DFT results

tetragonal Pb₂HfTiO₆ (P4mm)
functional: PBEsol+U
c13: 87.02 GPa
c33: 136.5 GPa
c44: 25.69 GPa
VRH Poisson's ratio: 0.334
v_L (polycrystal): 4.528 km s⁻¹
polycrystalline transverse sound velocity: 2.260 km s⁻¹

trigonal AgCuBr₂ (P3m1)
functional: PBEsol
c13: 39.03 GPa
c33: 73.49 GPa
c44: 5.11 GPa

tetragonal YSc₂InN₄ (I4̄m2)
functional: PBEsol
c13: 113.9 GPa
c33: 344.1 GPa
c44: 134.9 GPa

tetragonal ordered Sn₀.₂Si₀.₈C (I4̄)
functional: GFN1-xTB (tight binding)
c13: 139.4 GPa
c33: 303.0 GPa
c44: 157.3 GPa
VRH Poisson's ratio: 0.242
calculated Vickers hardness (empirical relation): 18.16 GPa
v_L (polycrystal): 9.208 km s⁻¹

tetragonal CsInS₂ (I4/mcm)
functional: PBEsol
c13: 7.49 GPa
c33: 96.66 GPa
c44: 9.77 GPa
VRH Poisson's ratio: 0.272
v_L (polycrystal): 3.046 km s⁻¹
polycrystalline transverse sound velocity: 1.704 km s⁻¹

tetragonal TiInP₂ (P4/mmm)
functional: rVV10
c13: 44.11 GPa
c33: 146.8 GPa
c44: 30.77 GPa
VRH Poisson's ratio: 0.274
v_L (polycrystal): 5.659 km s⁻¹
polycrystalline transverse sound velocity: 3.158 km s⁻¹

trigonal ordered Sn₀.₅Si₀.₅C (P3m1)
functional: PBEsol
c13: 61.74 GPa
c33: 421.0 GPa
c44: 92.40 GPa
VRH Poisson's ratio: 0.220
calculated Vickers hardness (empirical relation): 17.71 GPa
v_L (polycrystal): 7.745 km s⁻¹

SrCaO2 (P-6m2)
functional: PBE
c13: 21.44 GPa
c33: 252.4 GPa
c44: 27.48 GPa

SnSi4Ge5 (I-4)
functional: LDA
c13: 50.57 GPa
c33: 136.3 GPa
c44: 68.83 GPa
VRH Poisson's ratio: 0.210
calculated Vickers hardness (empirical relation): 8.573 GPa
v_L (polycrystal): 5.834 km s⁻¹

In2AsSb (P-4m2)
functional: PBEsol
remark: doubtful
c13: 38.48 GPa
c33: 69.32 GPa
c44: 28.38 GPa

tetragonal HfSi₄C₅ (I4̄)
functional: PBEsol
c13: 151.8 GPa
c33: 316.5 GPa
c44: 132.8 GPa
VRH Poisson's ratio: 0.278
v_L (polycrystal): 8.163 km s⁻¹
polycrystalline transverse sound velocity: 4.529 km s⁻¹

tetragonal MoP (I4₁md), at the lattice parameters of TaP
functional: PBEsol
c13: 100.5 GPa
c33: 241.1 GPa
c44: 97.09 GPa
VRH Poisson's ratio: 0.242
v_L (polycrystal): 6.530 km s⁻¹
polycrystalline transverse sound velocity: 3.807 km s⁻¹

Na4HgAs2 (R-3m)
functional: WC
c13: 9.18 GPa
c33: 61.57 GPa
c44: 5.30 GPa
VRH Poisson's ratio: 0.287
v_L (polycrystal): 3.165 km s⁻¹
polycrystalline transverse sound velocity: 1.731 km s⁻¹

hexagonal LaLuO₃ (P6₃/mmc)
functional: PBE
c13: 84.34 GPa
c33: 194.6 GPa
c44: 64.72 GPa
VRH Poisson's ratio: 0.303
v_L (polycrystal): 5.365 km s⁻¹
polycrystalline transverse sound velocity: 2.850 km s⁻¹

rhombohedral ordered In₀.₅Ga₀.₅Sb (R3̄m)
functional: PBEsol
c13: 56.60 GPa
c33: 69.01 GPa
c44: 34.35 GPa
VRH Poisson's ratio: 0.378
v_L (polycrystal): 3.397 km s⁻¹
polycrystalline transverse sound velocity: 1.503 km s⁻¹

tetragonal InAuSb₂ (P4̄m2)
functional: r2SCAN
c13: 48.72 GPa
c33: 58.94 GPa
c44: 8.76 GPa
VRH Poisson's ratio: 0.427
v_L (polycrystal): 2.970 km s⁻¹
polycrystalline transverse sound velocity: 1.062 km s⁻¹

Na2ThF6 (P-62m)
functional: r2SCAN
c13: 35.85 GPa
c33: 158.6 GPa
c44: 27.89 GPa
VRH Poisson's ratio: 0.315
v_L (polycrystal): 4.100 km s⁻¹
polycrystalline transverse sound velocity: 2.131 km s⁻¹

rhombohedral ordered AlP₀.₅As₀.₅ (R3m)
functional: PBE
c13: 37.32 GPa
c33: 149.4 GPa
c44: 38.27 GPa
VRH Poisson's ratio: 0.257
calculated Vickers hardness (empirical relation): 6.543 GPa
v_L (polycrystal): 6.649 km s⁻¹

hcp Li (P63/mmc)
functional: PBEsol
c13: 4.56 GPa
c33: 31.38 GPa
c44: 4.13 GPa
VRH Poisson's ratio: 0.345
v_L (polycrystal): 5.901 km s⁻¹
measured: Li (Im-3m): longitudinal speed of sound = 6030 m/s; Li (bcc, Im-3m): Poisson's ratio = 0.359

trigonal NbTaC (P3m1)
functional: PBE
c13: 129.2 GPa
c33: 461.4 GPa
c44: 109.0 GPa
VRH Poisson's ratio: 0.275
v_L (polycrystal): 6.032 km s⁻¹
polycrystalline transverse sound velocity: 3.361 km s⁻¹

hcp Tl
functional: r2SCAN
c13: 26.60 GPa
c33: 57.90 GPa
c44: 7.86 GPa
VRH Poisson's ratio: 0.428
v_L (polycrystal): 1.839 km s⁻¹
polycrystalline transverse sound velocity: 0.651 km s⁻¹
measured: C13 = 29 GPa (single crystal, 300 K), C33 = 54.9 GPa (hexagonal, single crystal, 298 K), C44 = 7.26 GPa (single crystal, 300 K, ultrasonic pulse-echo), Poisson's ratio = 0.45 (polycrystal, 295 K), longitudinal speed of sound = 1.63 km/s (293 K), transverse speed of sound = 480 m/s

Al2AsSb (P3m1)
functional: r2SCAN
c13: 29.31 GPa
c33: 138.3 GPa
c44: 29.72 GPa
VRH Poisson's ratio: 0.257
calculated Vickers hardness (empirical relation): 5.533 GPa
v_L (polycrystal): 5.302 km s⁻¹

hexagonal VNbC₂ (P6̄m2)
functional: PBEsol
c13: 222.3 GPa
c33: 486.5 GPa
c44: 121.6 GPa
VRH Poisson's ratio: 0.297
v_L (polycrystal): 8.502 km s⁻¹
polycrystalline transverse sound velocity: 4.570 km s⁻¹

tetragonal RbMgScN₂ (P4̄m2)
functional: LDA
c13: 15.56 GPa
c33: 77.97 GPa
c44: 1.51 GPa
VRH Poisson's ratio: 0.340